According to HSE06, Cl2INa (space group P63/mmc, #194) has a lattice constant a of 4.443 Å, a lattice constant c of 15.51 Å, a density of 2.766 g/cm³, a mean distance to the nearest neighbour of 2.639 Å and a shortest distance between two atoms of 2.556 Å. At the r²SCAN level, AlGaTi (space group I41/amd, #141) shows a lattice constant a of 3.937 Å, a lattice constant c of 24.11 Å, a density of 5.138 g/cm³, a mean distance to the nearest neighbour of 2.684 Å and a shortest distance between two atoms of 2.669 Å. At the r²SCAN level, Pb5ZnS5Te (space group Cm) shows a lattice constant a of 24.24 Å, a lattice constant b of 4.223 Å and a lattice constant c of 6.800 Å. At the r²SCAN level, Pd substituting for Ru (8-fold site) in WRu5Si4 (space group P4/mmm) (10% Pd) shows a lattice constant a of 2.890 Å, a lattice constant c of 15.52 Å, a mean distance from the doped site to its 8 nearest neighbours of 2.581 Å and a change in volume per atom of 1.338 %. According to PBEsol, As2Ba2Mn3O2 (space group I4/mmm, #139) (remark: not the ground state) has a lattice constant a of 3.912 Å, a lattice constant c of 20.38 Å, a density of 6.616 g/cm³, a mean distance to the nearest neighbour of 2.317 Å and a shortest distance between two atoms of 1.956 Å. In experiments on it, a = 4.248, c = 19.77 Å. According to r2SCAN+D3(BJ), GaBiSe2Te (space group P3m1) has a lattice constant a of 3.964 Å, a lattice constant c of 9.867 Å, a density of 6.978 g/cm³, a mean distance to the nearest neighbour of 2.781 Å and a mean distance from Bi to its 6 nearest neighbours of 3.024 Å. At the r²SCAN level, GaIn2P3 (space group P21, #4) shows a lattice constant a of 5.766 Å, a lattice constant b of 5.745 Å and a lattice constant c of 9.076 Å. According to r²SCAN, MgPb2Se3 (space group P-3m1, #164) has a lattice constant a of 8.376 Å and a lattice constant c of 10.46 Å.